Formula  Symmetry  System  Functional  Remark  Result  lab value
Al4SSe2Te  P3m1  neutral Va_Te, 32-atom cell, μ_i = μ_i(pure element)  LAK  doubtful: it includes the strain energy of another functional's geometry  formation energy E_f 1.6 eV  -
WMoO4  Cm  sheet, 2 layers  DFT (r2SCAN)  -  E_vac − E_CBM 5.6 eV  -
As3Ga2In2P  R3m  neutral H_i, 32-atom cell, μ_i = μ_i(pure element)  DFT-PBEsol  -  formation energy E_f 1.4 eV  -
AlVC2 (aluminum vanadium carbide)  P63mc  (10-10) facet, d_slab = 8.5 Å  DFT-PBEsol  -  average nearest-neighbor distance 1.929 Å; vertical distance between the film's topmost and bottommost nuclei 7.313 Å; smallest interatomic separation 1.850 Å  -
Y2Sc3N5  Immm  (010) surface, 4.7 Å film  DFT-PBEsol  -  IP 3.1 eV  -
Be4CdS3Se2  R3m  neutral Be_S (site 1 of 3), simulation box of 40 atoms  DFT-PBEsol  -  avg. 1NN radial relaxation around the defect (+ outward, − inward) 0.013 Å; largest displacement of a host atom 0.193 Å  -
As2Ga3P (100) surface  Imm2  d_slab = 7.9 Å  DFT-PBE  doubtful: it includes the strain energy of another functional's geometry  specific surface energy 0.6 J/m²  -
Th2Se3S3  Pm  -  r²SCAN+D3(BJ)  -  E_form -1.7 eV atom⁻¹  -
monteponite (CdO)  -  (001) facet, d_slab = 14.1 Å  WC  doubtful: it includes the strain energy of another functional's geometry  specific surface energy 0.7 J/m²  CdO (Fm-3m): mean surface energy 0.5 J/m² (rough surface enthalpy from heat of dissolution of powder, heat of solution calorimetry)
Mn-Co-Pd compound Mn2CoPd  P4/mmm  (110) facet, d_slab = 8.3 Å  vdW-DF2  -  D(E) averaged from about 0.2 eV below to about 0.2 eV above E_F 0.865 states/eV per atom; spin polarisation in the vicinity of the Fermi level 18.23 %; maximum atom-resolved spin moment 3.878 μ_B  -
Ba4HfTiZr2O12  I4/mmm  -  mBJ  doubtful  electron band mass 1.11 mₑ  -
Cd4SeTe3  P-43m  -  PBE+D3(BJ)  -  calculated band-gap energy 0.6 eV  -
beta-GaSe  P63/mmc  neutral Va_Se, supercell of 32 atoms, under selenium-rich conditions  DFT (LDA)  doubtful: it includes the strain energy of another functional's geometry  formation energy E_f 3.1 eV  -
LaPtGe  I41md  (110) surface, 7.6 Å film  DFT-PBE  -  work function φ 3.5 eV  -
Mg-Ni-Ga compound MgNi2Ga  Fm-3m  (110) facet, d_slab = 4.1 Å  DFT (r2SCAN)  -  work function φ 3.8 eV  -
Pd  Fm-3m  -  PW91  -  mean atomic volume 15 Å³/atom  volume 14.71 Å³/atom (diffraction)
In4SSe3  Cm  -  PBE+D3(BJ)  -  electron band mass 0.09 mₑ  -
demicheleite-(Cl) (BiClS)  Pnma  -  HSE06@PBE  -  calculated widest DOS gap near the Fermi level E_F 2.507 eV; calculated ε(lowest unoccupied) − ε(highest occupied) 2.507 eV  band gap 1.9 eV (powder)
GaAlN2  -  (11-20) film, about 8 Å thick, with In for the outermost Ga  DFT (LDA)  -  calculated E_g^dir 1.457 eV  -
WMoIn2As2 (tungsten molybdenum indium arsenide)  C2/m  (100) facet, d_slab = 4.7 Å  DFT-PBE  -  work function φ 4.0 eV  -
anatase-type ZrO2  I41/amd  -  DFT-PBE  -  mean atomic volume 14 Å³/atom  ZrO2 (P21/c): volume 11.72 Å³/atom (diffraction)
SiO2  I41/amd  (100) surface, 5.3 Å film  non-SCC DFTB (tight binding)  -  specific surface energy 0.8 J/m²  SiO2 (amorphous): mean surface energy 0.259 J/m² (296 K, heat of solution)
CsCl-type AuMg (110) surface  -  d_slab = 11.5 Å  DFT-PBEsol  -  work function φ 4.2 eV  -
zinc-blende CdTe  F-43m  (110) surface, 11.4 Å film  vdW-DF  doubtful: it includes the strain energy of another functional's geometry  specific surface energy 0.3 J/m²  -
Al4As3GaSb2  R3m  -  PET-OMat-S (machine-learned potential)  -  lowest zone-centre optic mode frequency (negative when imaginary) 38.47 1/cm  -
GdYSb2 (gadolinium yttrium antimonide)  R-3m  -  DFT-PBE  -  length of lattice vector a 4.412 Å; unit cell dimension c 21.61 Å  -
Ge2MoSi2W  Cmmm  -  DFT-PBE  -  length of lattice vector a 4.650 Å; lattice parameter b 8.079 Å; unit cell dimension c 4.640 Å; mass density 9.167 g/cm3; average nearest-neighbor distance 2.645 Å; smallest interatomic separation 2.600 Å  -
zinc-blende InSb  F-43m  (110) surface, 13.8 Å film  DFT (r2SCAN)  -  calculated band-gap energy 0.8 eV  bulk InSb (sphalerite, F-43m): band gap 0.18 eV (at Γ)
orthorhombic OsB2  Pmmn  -  DFT-PBEsol  -  D(E) averaged from about 0.4 eV below to about 0.4 eV above E_F 0.220 states/eV per atom  -
NbSSe  P3m1  two-dimensional structure, 4 layers thick  DFT (LDA)  -  D(E) averaged from about 0.2 eV below to about 0.2 eV above E_F 0.594 states/eV per atom  -
Cd2S2SeZn (010) surface  Imm2  d_slab = 18.2 Å  DFT-PBEsol  -  E_vac − E_CBM 4.4 eV  -
InTe  P63/mmc  sheet, 3 layers  HSE06@PBE  -  calculated band-gap energy 1.1 eV  InTe (P63/mmc): band gap 2.1 eV (film, 1 layer, scanning tunnelling spectroscopy)